DFT results

Q: What does DFT (r2SCAN) give for tetragonal O₆Pb₂SnZr (P4mm, tetragonal) (remark: doubtful: it includes the strain energy of another functional's geometry)?
A: The formation energy from the elements is -2.22 eV atom⁻¹.

Q: What does DFT (PBE) give for cubic C₄SnZr₃ (P4̄3m, cubic)?
A: The formation energy from the elements is 0.04 eV atom⁻¹.

Q: What does DFT (r2SCAN) give for cubic CaGeMg (F4̄3m, cubic)?
A: The formation energy from the elements is -0.58 eV atom⁻¹.

Task: estimate the MACE-MPA-0 (machine-learned potential) result for orthorhombic Co₃Ga₁₂Ir (Amm2, orthorhombic).
Answer: formation energy from the elements -0.30 eV atom⁻¹

Q: What does DFT (PBEsol) give for orthorhombic Co₂Si₃WZr₃ (Amm2, orthorhombic)?
A: The formation energy from the elements is -0.76 eV atom⁻¹.

Task: estimate the PBE+D3(BJ) result for monoclinic ordered In₀.₄Ga₀.₆P₀.₄As₀.₆ (Cm, monoclinic).
Answer: formation energy from the elements -0.28 eV atom⁻¹

Q: What does SevenNet-l3i5+D3(BJ) (machine-learned potential) give for monoclinic ordered Ba₀.₅Sr₀.₅SnO₂ (P2₁, monoclinic)?
A: The formation energy from the elements is -2.09 eV atom⁻¹.

Task: estimate the DFT (PBEsol) result for monoclinic ordered Ag₂PbSi₀.₅Ge₀.₅S₄ (C2, monoclinic).
Answer: formation energy from the elements -0.25 eV atom⁻¹

Q: What does PBE+D3 give for hexagonal GaN (remark: doubtful: it includes the strain energy of another functional's geometry)?
A: The formation energy from the elements is -0.67 eV atom⁻¹.
Experiment gives it a formation enthalpy of -130 kJ/mol (a quantity whose measured values have been debated).

Q: What does rev-vdW-DF2 give for PbSe (Cmcm)?
A: The formation energy from the elements is -0.53 eV atom⁻¹.
Experiment gives PbSe (Fm-3m) a formation enthalpy of -99.26 kJ/mol, or -0.5144 eV/atom (powder, oxide-melt solution calorimetry).

Task: estimate the PET-MAD-S 1.6 (machine-learned potential) result for orthorhombic AgAl₂Cu (Imm2, orthorhombic).
Answer: formation energy from the elements -0.04 eV atom⁻¹

Task: estimate the vdW-DF-C09 result for PtNi2 (Immm).
Answer: formation energy from the elements -0.05 eV atom⁻¹

Q: What does DFT (PBE) give for rhombohedral Cs₄SSnTe₃ (R3m, rhombohedral) (remark: doubtful: it includes the strain energy of another functional's geometry)?
A: The formation energy from the elements is -0.83 eV atom⁻¹.

Task: estimate the PBE+D3(BJ) result for monoclinic ordered Bi₂SeS₁.₅Te₀.₅ (Cm, monoclinic).
Answer: formation energy from the elements -0.37 eV atom⁻¹

Task: estimate the DFT-LDA result for trigonal Al₃Ga₂InN₆ (P31m, trigonal).
Answer: formation energy from the elements -1.16 eV atom⁻¹

Task: estimate the DFT (PBE) result for cubic AgSe₃ (Im3̄m, cubic) (remark: doubtful: it includes the strain energy of another functional's geometry).
Answer: formation energy from the elements 0.06 eV atom⁻¹

Task: estimate the DFT (PBEsol) result for SrPd3Pt2 (Cmmm).
Answer: formation energy from the elements -0.43 eV atom⁻¹

Task: estimate the MACE-MPA-0 (machine-learned potential) result for orthorhombic ordered ScHf₀.₅Zr₀.₅Co₂In (Amm2, orthorhombic).
Answer: formation energy from the elements -0.34 eV atom⁻¹

Task: estimate the r2SCAN+rVV10 result for rhombohedral BiSbSnTe₄ (R3m, rhombohedral) (remark: doubtful: it includes the strain energy of another functional's geometry).
Answer: formation energy from the elements -0.23 eV atom⁻¹

Task: estimate the rev-vdW-DF2 result for a sheet of WMoTe4 (Pmmn) (1 layer).
Answer: formation energy from the elements -0.07 eV atom⁻¹

Q: What does PBE+D3(BJ) give for a nanosheet of monoclinic ordered BiSbSe₀.₅Te₂.₅ (Cm, monoclinic) (1L)?
A: The formation energy from the elements is -0.12 eV atom⁻¹.

Task: estimate the PET-MAD-S 1.6 (machine-learned potential) result for fluorite-type Al₂Pt.
Answer: formation energy from the elements -0.96 eV atom⁻¹
When it is measured, the formation enthalpy is -252 kJ/mol (quoted from the de Boer and Pretorius compilations).

Q: What does DFT (r2SCAN) give for orthorhombic Ge₃Pt₂ (Pnma, orthorhombic) (remark: doubtful: it includes the strain energy of another functional's geometry)?
A: The formation energy from the elements is -0.42 eV atom⁻¹.

Task: estimate the DFT (PBE) result for AlCTi₂ MAX phase (P6₃/mmc, hexagonal).
Answer: formation energy from the elements -0.75 eV atom⁻¹